{"formula": "tetragonal Ca1 La4 Zn5 (110) surface", "sg": "P4/mmm, #123", "case": "7.8 Å film", "xc": "DFT-HSE06", "average DOS within approximately ±0.2 eV of the Fermi level [states/eV per atom]": 0.676}
{"formula": "Bi2 Si1 Ti4", "case": "(101)-oriented slab, about 9 Å thick (on the ordered crystal's own axes)", "xc": "DFT-r2SCAN", "average DOS within approximately ±0.2 eV of the Fermi level [states/eV per atom]": 1.068}
{"formula": "monoclinic Mg1 O4 Si1 Zn1", "sg": "C2/m, #12", "case": "In-for-Si substitution, 1 in 4", "xc": "DFT-PBEsol", "total magnetic moment per cell [μB]": 1, "maximum site-projected spin moment [μB]": 0.216}
{"formula": "trigonal Pb1 Sr5 Te6", "sg": "P-31m, #162", "xc": "DFT-PBEsol", "v_L (polycrystal) [km/s]": 3.418, "transverse sound velocity v_t of the polycrystalline aggregate [km/s]": 1.918, "Debye temperature from elastic constants [K]": 192.1}
{"formula": "chalcopyrite-type ZnSnSb2", "xc": "PET-MAD-S 1.6 (machine-learned potential)", "bulk modulus B [GPa]": 45, "experiment": "bulk modulus = 52.6 GPa (polycrystal, from pulse-echo speeds of sound extrapolated to zero porosity)"}
{"formula": "Ru2NiCuAl4", "sg": "I4mm", "case": "(100) surface, 10.0 Å film", "xc": "DFT-r2SCAN", "⟨d_NN⟩ [Å]": 2.496, "film thickness measured between the outermost atomic centers [Å]": 8.266, "shortest interatomic distance [Å]": 2.424}
{"formula": "Sn1 Ta1", "case": "(001)-oriented slab, about 11 Å thick, with Ge for the outermost Sn", "xc": "TM", "vacuum work function [eV]": 4.09}
{"formula": "Hf2S3", "sg": "C2/m", "case": "(010) surface, 15.9 Å film", "xc": "DFT-r2SCAN", "vacuum work function [eV]": 3.95}
{"formula": "ZnPo", "sg": "F-43m", "case": "(110) surface, 6.7 Å film", "xc": "DFT-r2SCAN", "calculated energy gap [eV]": 1.42}
{"formula": "monoclinic Ga5 P4 Sb1 (010) surface", "sg": "Cm, #8", "case": "7.9 Å film", "xc": "DFT-HSE06", "calculated minimum direct band gap [eV]": 1.994}
{"formula": "triclinic S1 Se1 Si4", "sg": "P-1, #2", "xc": "rev-vdW-DF2", "remark": "doubtful: it relaxed to a cell whose proportions differ from the given one's by over 8%", "enthalpy of formation [eV per atom]": -0.22}
{"formula": "orthorhombic Cs1 Rb1 Sb1 Tl1 (010) surface", "sg": "Imm2, #44", "case": "12.4 Å film", "xc": "TM", "conduction band minimum below the vacuum level [eV]": 1.66}
{"formula": "hexagonal P7 Ru12 Sc2", "sg": "P-6, #174", "case": "neutral vacancy on the Sc sublattice (15-fold site), 42-atom cell, from the pure elements", "xc": "PET-MAD-S 1.6 (machine-learned potential)", "energy of formation [eV]": 4.92}
{"formula": "cubic Cr4 Mn1 Ti3", "sg": "Im-3m, #229", "xc": "DFT-PBEsol", "average DOS within approximately ±0.4 eV of the Fermi level [states/eV per atom]": 1.373, "alloy formation enthalpy from the Im-3m parent compounds Ti3Cr5 and Ti3Mn5 [meV atom⁻¹]": 33.08}
{"formula": "monoclinic As1 Ba2 Sb1 Zn1 (100) surface", "sg": "P2_1/m, #11", "case": "14.9 Å film", "xc": "DFT-PBEsol", "valence band maximum below the vacuum level [eV]": 3.05}
{"formula": "tetragonal In3 Ru1 (100) surface", "sg": "P4_2/mnm, #136", "case": "7.0 Å film", "xc": "DFT-r2SCAN", "⟨d_NN⟩ [Å]": 2.593, "film thickness measured between the outermost atomic centers [Å]": 5.735, "shortest interatomic distance [Å]": 2.352}